DFT results

[GW (G0W0 from PBE)] rock-salt quicklime, at p = 10 GPa: computed Eg^dir = 6.307 eV; vs experiment: CaO (Fm-3m) at ambient pressure: smallest direct gap = 7.08 eV (assigned to Γ though others put the least direct gap at X, at an unstated temperature)
[HSE06@PBE] vacancy-ordered double perovskite cesium tin(IV) chloride (Fm-3m, no. 225), at p = 4.5 GPa: computed band-gap energy = 3.60 eV; vs experiment: Cs2SnCl6 (vacancy-ordered double perovskite, Fm-3m) at ambient pressure: band gap = 3.9 eV
[DFT-PBEsol] B2 NiAl (Pm-3m), at 7.5 GPa: second-order elastic constant C44 = 146.8 GPa, Poisson's ratio (Voigt–Reuss–Hill average) = 0.312, vL (polycrystal) = 7.163 km s⁻¹, polycrystalline shear wave velocity = 3.747 km s⁻¹, Debye temperature derived from elastic moduli = 556.6 K; vs experiment: NiAl (Pm-3m) at ambient pressure: C44 = 112.1 GPa (single crystal); NiAl (CsCl type (B2), Pm-3m) at ambient pressure: Poisson's ratio = 0.31
[MS2] ScYN2 (R3m, no. 160) (remark: doubtful): electron band mass = 0.88 mₑ
[PBEsol on HSE06 bands+SOC] Li2ZrN2 (P-3m1), -0.8% biaxial strain in the (0001) plane: isotropically averaged electron mobility μe at 300 K = 48.13 cm²/(V s), electron mobility (strain-plane average, 300 K) = 64.09 cm²/(V s), μh (300 K, directional average) = 81.06 cm²/(V s), hole mobility at 300 K averaged over directions in the strained plane = 107.8 cm²/(V s), out-of-plane hole mobility at 300 K (normal to the strain plane) = 27.57 cm²/(V s)
[PET-OMAD-S (machine-learned potential)] rock-salt NaBr (Fm-3m): bulk modulus B = 21 GPa; vs experiment: bulk modulus = 19 GPa (cubic, polycrystal, 293 K)
[DFT-PBE] Ge2SiC (P-4m2, no. 115), (001) plane strained biaxially by -3%: atomic volume = 16.2 A^3/atom
[DFT-PBEsol] B1 lanthanum monoselenide, (001) plane strained biaxially by +1.5%: frequency of the lowest Γ-point optical mode (negative values denote imaginary frequencies) = 172.8 cm⁻¹